{"formula": "SnCa8GeP2", "sg": "I4/mmm, no. 139", "case": "at 3 GPa", "xc": "r2SCAN+SOC", "calculated energy band gap [eV]": 0.0}
{"formula": "BFCl2", "sg": "Cmcm", "case": "at 6 GPa", "xc": "RS-DDH", "calculated direct band gap [eV]": 8.162}
{"formula": "Ba2AgAuSb2", "sg": "Pc", "case": "-0.5% uniaxial strain along [100]", "xc": "PBEsol", "lowest zone-centre optic mode frequency (negative when imaginary) [cm-1]": 44.48}
{"formula": "Ga2Sb", "sg": "P6_3/mmc, no. 194", "case": "+2.4% uniaxial strain along [0001]", "xc": "r2SCAN", "density of states within about 0.2 eV of the Fermi energy [states/eV per atom]": 0.369, "uniaxial stress (tension positive) [GPa]": 1.528}
{"formula": "Au3Mn2Mg", "sg": "P4/mmm, no. 123", "xc": "LDA", "remark": "not the ground state; doubtful: it includes the strain energy of another functional's geometry", "E_f [eV/atom]": 0.0}
{"formula": "Al2Au2Se3S", "sg": "P1, no. 1", "xc": "r2SCAN", "harmonic average of the effective mass of holes over crystal directions [m_e]": 0.448, "frequency of the highest optical mode at Γ in the computed cell [cm-1]": 404.6, "enthalpy of mixing ΔH_mix from the C2/c end members AuAlS2 and AuAlSe2 [meV atom⁻¹]": 8.406}
{"formula": "zirconium oxide", "sg": "Pnma, no. 62", "observed": "ZrO2 (monoclinic, P21/c): highest zone-centre phonon 757 cm⁻¹ (highest Raman-active mode, Raman spectroscopy)", "xc": "r2SCAN", "remark": "without LO-TO splitting", "highest Γ-point phonon frequency [cm-1]": 689}
{"formula": "vanadium dichloride", "sg": "C2/m, no. 12", "xc": "PBEsol+DMFT", "largest long-lived d-shell local moment in the paramagnetic state [μ_B]": 2.964, "highest instantaneous on-site magnetic moment of the d electrons [μ_B]": 3.044}
{"formula": "K2NiF4-type strontium orthotitanate", "case": "+2.25% shear strain between [001] and [110]", "xc": "LDA", "calculated direct band gap [eV]": 2.095}
{"formula": "MgHfIrZn", "sg": "F-43m", "xc": "optPBE-vdW", "remark": "without LO-TO splitting", "highest Γ-point phonon frequency [cm-1]": 269}
{"formula": "ScLu3C2F4", "sg": "Cm, no. 8", "xc": "LC-ωPBE", "calculated direct band gap [eV]": 6.646}
{"formula": "GaAl3PAs3", "sg": "Amm2", "case": "+3% biaxial strain in the (001) plane", "xc": "r2SCAN", "calculated direct band gap [eV]": 1.210}
{"formula": "Ga2MnCr3", "sg": "P4mm, no. 99", "xc": "HSE06", "volume [Å³/atom]": 12}
{"formula": "CH4", "sg": "I-43m", "xc": "rVV10", "remark": "doubtful: two programs disagree under rVV10", "volume [Å³/atom]": 9}
{"formula": "Ga5In2N4As3", "sg": "Cm, no. 8", "xc": "optB86b-vdW", "remark": "doubtful: it includes the strain energy of another functional's geometry", "E_f [eV/atom]": -0.2}
{"formula": "M-type lutetium tantalate", "sg": "C2/c, no. 15", "case": "-0.5% uniaxial strain along [001]", "observed": "unstrained LuTaO4 (M'-type fergusonite, P2/a, P2/c): static permittivity 16.2 (ceramic, 300 K, infrared reflectivity fit)", "xc": "r2SCAN", "static k value": 19}
{"formula": "GaInSSe", "sg": "P3m1, no. 156", "case": "-0.75% biaxial strain in the (0001) plane", "xc": "CAM-B3LYP", "calculated energy band gap [eV]": 4.0}
{"formula": "BaAl2S4", "sg": "I422", "xc": "PET-OMat-S (machine-learned potential)", "volume [Å³/atom]": 26}
{"formula": "Sc2PBi", "sg": "P63/mmc", "case": "at 1.5 GPa", "xc": "PBEsol", "remark": "without LO-TO splitting", "highest Γ-point phonon frequency [cm-1]": 348}
{"formula": "InAl2P2Sb", "sg": "I-4m2", "xc": "PBEsol", "harmonic average of the effective mass of holes over crystal directions [m_e]": 0.207, "modulus of rigidity (Hill average) [GPa]": 34.99, "polycrystalline Young's modulus (Hill) [GPa]": 89.47, "elastic stiffness c11 [GPa]": 122.2, "elastic stiffness c12 [GPa]": 28.77}
{"formula": "PtN2O2", "sg": "R-3m, no. 166", "xc": "HSE06+D3", "calculated direct band gap [eV]": 4.012}
{"formula": "ZrHfCN", "sg": "Pmn2_1, no. 31", "xc": "BEEF-vdW", "volume [Å³/atom]": 13}
{"formula": "SrMgCuSi2", "sg": "I-4m2", "case": "on the lattice of SrMgAuSi2", "xc": "PBEsol", "phonon-induced electrical resistivity parallel to the basal plane at 300 K [μΩ-cm]": 12.81, "c-axis electron-phonon resistivity at 300 K [μΩ-cm]": 16.40, "electron-phonon mass enhancement parameter λ": 0.219, "electron mean free path at 300 K [nm]": 15.73}
{"formula": "CaInF6", "sg": "Fm-3m", "xc": "LDA", "density of states within about 0.2 eV of the Fermi energy [states/eV per atom]": 1.673, "modulus of rigidity (Hill average) [GPa]": 13.84, "polycrystalline Young's modulus (Hill) [GPa]": 38.60, "elastic stiffness c11 [GPa]": 147.0, "elastic stiffness c12 [GPa]": 17.72, "elastic stiffness c44 [GPa]": 0.82}